DFT results

- IrRh2Co9 [P-62m], +2.25% biaxial strain in the (0001) plane: PBE net magnetic moment 1.42 μB/atom
- ScTaPt2Ga2 [Pmc21]: MACE-MPA-0 (machine-learned potential) shear modulus (Hill average) 56.98 GPa, Young's modulus (Hill average) 153.5 GPa, Poisson's ratio (Hill average) 0.347, longitudinal speed of sound in a polycrystal 4.394 km/s, transverse speed of sound in a polycrystal 2.128 km/s, elastic Debye temperature 279.0 K
- FeNiN [P4/mmm], (001)-plane biaxial strain: +1.5%: PBE lattice constant a 2.847 Å, lattice constant c 3.697 Å, density 7.121 g/cm³, mean distance to the nearest neighbour 1.904 Å, shortest distance from Ni to its first shell of neighbours 1.849 Å, longest distance from Ni to its first shell of neighbours 1.849 Å; vs experiment: unstrained FeNiN (filled-up AuCu I type (tP3), P4/mmm): a = 2.83, c = 3.713 Å
- YScAl4N6 [Cm]: r2SCAN density 3.764 g/cm³, mean distance to the nearest neighbour 1.933 Å, lattice constant a 5.697 Å, lattice constant b 9.967 Å, lattice constant c 5.063 Å, β of the conventional cell 90.11 °
- ZrSi2O6 [C2]: WC volume 15.8 Å³/atom
- BaCu3O4 [Cmmm]: LDA volume 14.4 Å³/atom; vs experiment: volume = 14.80 Å³/atom (diffraction)
- PbSnTe2 [P4/mmm], uniaxially strained by +0.8% along [001]: vdW-DF-cx (remark: doubtful: the gap is so narrow that the bands may be crossed or inverted) calculated band gap 0.14 eV
- Si7C [C2/m], (001)-plane biaxial strain: +2.25%: Tersoff (force field) volume 17.6 Å³/atom
- ScIn2N3 [P3m1]: PBEsol (remark: doubtful) hole mass (harmonic mean over directions) 0.710 m_e
- TiCoSi [P-62m], uniaxially strained by -1% along [1-100]: PBEsol volume 12.5 Å³/atom
- CuMnO2 [C2/m]: WC (remark: not the ground state) calculated band gap 0.00 eV
- Tm2V3Mn2Ga12 [R-3m]: PBE formation energy -0.20 eV/atom
- TiVSi4 [F222]: revPBE density of states within about 0.2 eV of the Fermi level 0.337 states/eV per atom
- Co4NiSi10 [Immm], at p = 4 GPa: rSCAN density of states within about 0.4 eV of the Fermi level 0.266 states/eV per atom
- YInSc4Al2N8 [Cm]: PET-MAD-S 1.6 (machine-learned potential) volume 13.9 Å³/atom
- Al3As2Sb [P3m1]: PBEsol (remark: without LO-TO splitting) highest zone-center phonon frequency 367 cm-1